DFT results

* trigonal Sn7Si (P3m1, #156), (0001) plane strained biaxially by -1.5%: SevenNet-0 (machine-learned potential) atomic volume 33.7 Å³ per atom
* high-temperature clinoenstatite (MgSiO3) (C2/c), -0.75% biaxial strain in the (001) plane: DFT (PBE) atomic volume 11.1 Å³ per atom; vs observed: unstrained MgSiO3 (Pbca): volume = 10.39 Å³/atom (diffraction)
* tetragonal In3GaSe4 (I-42m, #121): DFT (PBEsol) atomic volume 25.5 Å³ per atom
* trigonal K2PtC2 (P-3m1, #164): SevenNet-0 (machine-learned potential) atomic volume 24.6 Å³ per atom
* SiC (P3m1): GFN1-xTB (tight binding) atomic volume 11.3 Å³ per atom; vs observed: SiC (R3m): volume = 10.33 Å³/atom (diffraction)
* orthorhombic Nb2CrSi6 (C222, #21): MACE-MPA-0 (machine-learned potential) atomic volume 13.9 Å³ per atom
* Sn3Si (P-4m2), +1.6% uniaxial strain along [110]: GFN1-xTB (tight binding) atomic volume 30.7 Å³ per atom
* orthorhombic MnFe2Co (Cmmm, #65), (100) plane strained biaxially by +3%: DFT (PBEsol) atomic volume 11.1 Å³ per atom
* hexagonal TlGaSeTe (P-6m2, #187), P = 1 GPa: PBE+D3(BJ) atomic volume 29.3 Å³ per atom
* C54-TiSi2: revPBE atomic volume 14.3 Å³ per atom; vs observed: volume = 14.14 Å³/atom (diffraction)
* Ce2Sb (I4/mmm): MACE-MPA-0 (machine-learned potential) atomic volume 29.3 Å³ per atom; vs observed: volume = 30.65 Å³/atom (293 K, diffraction)
* rhombohedral TaVCSi (R3m, #160): DFT (PBE) atomic volume 13.0 Å³ per atom